DFT results

Hf2ZrNbO8 in Amm2, +3% shear strain between [001] and [010]; DFT-LDA (remark: doubtful); density of states within about 0.4 eV of the Fermi energy: 0.311 states/eV per atom
Si5 Sn3 in Cmm2, lattice fixed to that of Ge3Si5; DFT-LDA; density of states within about 0.2 eV of the Fermi energy: 0.059 states/eV per atom
Co in Fm-3m, FM spin arrangement; r²SCAN; density of states within about 0.4 eV of the Fermi energy: 0.735 states/eV per atom; spin polarization ratio near the Fermi energy: -68.00 %; maximum local spin moment: 1.957 μ_B; vs experimental value: Co (cubic close-packed (fcc), nanocrystalline, Fm-3m): ordered moment = 1.8 μB (film, 21.6 nm, for Co, 300 K, SQUID magnetometry)
Mg1 O4 Sn1 Zn2 in P-42m, +1.6% strain along the [001] axis, no transverse cell relaxation; GGA-PBEsol; theoretical Eg (direct): 0.898 eV
Al2 Fe1 La3 O9 in P4/mmm; revPBE (remark: doubtful: the k-mesh, or the interpolation on it, may be too coarse); maximum local spin moment: 2.195 μ_B
Hf3 O8 Ti1 in Cmmm; GGA-PBE; volume: 11 Å^3/atom
Mo2 Te8 Ti1 W1 in Pm; GGA-PBE; theoretical electronic band gap: 0.0 eV
monoclinic ZrO2 in P21/c, -1.5% biaxial strain in the (001) plane; GGA-PBE; a-axis lattice constant: 5.113 angstrom; b lattice parameter: 5.167 angstrom; c-axis length: 5.448 angstrom; volumetric mass density: 5.757 g/cm³; average distance from each atom to its closest neighbor: 2.073 angstrom; minimum distance from Zr to its nearest neighbors: 2.034 angstrom; vs experimental value: ZrO2 (P21/c): a = 5.147, b = 5.204, c = 5.313 Å (X-ray powder diffraction, on the paper's own axes); unstrained ZrO2 (baddeleyite, P21/c): density = 5.73 g/cm³ (single crystal, approximate, natural mineral)
Sc5Si3 in P63/mcm; optB88-vdW; density of states within about 0.4 eV of the Fermi energy: 0.707 states/eV per atom
Cd1 Te2 Zn1 in R3m; Stillinger-Weber (force field) (remark: without LO-TO splitting); ω_max(Γ): 265 cm-1
As3N5 in Imm2; r²SCAN+rVV10; theoretical electronic band gap: 1.6 eV
In3GaSe2S2 in P3m1, +4.5% biaxial strain in the (0001) plane, other dimensions held; PBE+D3(BJ); average distance from each atom to its closest neighbor: 2.604 angstrom; minimum distance from S to its nearest neighbors: 2.499 angstrom; longest S bond length in the first coordination shell: 2.580 angstrom
Al2Ge4O11 in P-1, -1% uniaxial strain along [010]; HSE06@PBE; theoretical Eg (direct): 4.199 eV
Mo1 Ta1 Te4 in P-6m2, under biaxial strain of +2% in the (0001) plane; r²SCAN; density of states within about 0.2 eV of the Fermi energy: 0.493 states/eV per atom
Mo1 S4 Ti1 in P-6m2, under biaxial strain of +1.5% in the (0001) plane; PBE+D3(BJ); volume: 18 Å^3/atom
Al4 As3 P1 in Pmm2, under biaxial strain of +3% in the (001) plane; LAK; volume: 24 Å^3/atom
Mg4 N4 Zr1 in P-43m, under biaxial strain of +1.5% in the (001) plane; PET-OMAD-S (machine-learned potential); volume: 13 Å^3/atom
Ba2 In1 O6 V1 in P4/mmm; r²SCAN; volumetric mass density: 6.532 g/cm³; average distance from each atom to its closest neighbor: 2.132 angstrom; a-axis lattice constant: 4.079 angstrom; c-axis length: 8.198 angstrom; average distance from the V site to its 6 nearest neighbors: 1.954 angstrom
ZrSiGe2 in P3m1; GGA-PBEsol; density of states within about 0.2 eV of the Fermi energy: 0.463 states/eV per atom
Ba1 Cr2 O6 Sr1 in Fm-3m, under biaxial strain of +3% in the (001) plane; GGA-PBE; density of states within about 0.2 eV of the Fermi energy: 0.738 states/eV per atom
Hf1 N3 Ti1 Zr1 in C2/m, under biaxial strain of +1% in the (001) plane; PET-OMat-S (machine-learned potential); total energy per atom referenced to zero strain: 2.828 meV atom⁻¹; half-trace of the in-plane stress tensor (compression negative): 4.015 GPa
In8 S3 Se5 in Cm; r²SCAN+rVV10 (remark: doubtful: it includes the strain energy of another functional's geometry); formation energy from the elements: -0.7 eV/atom
NaCl-type HfC; MACE-MPA-0 (machine-learned potential); compression modulus: 288 GPa; vs experimental value: bulk modulus = 241 GPa (298 K)
C4 V3 W1 in Pm-3m; GGA-PBEsol; volume: 9 Å^3/atom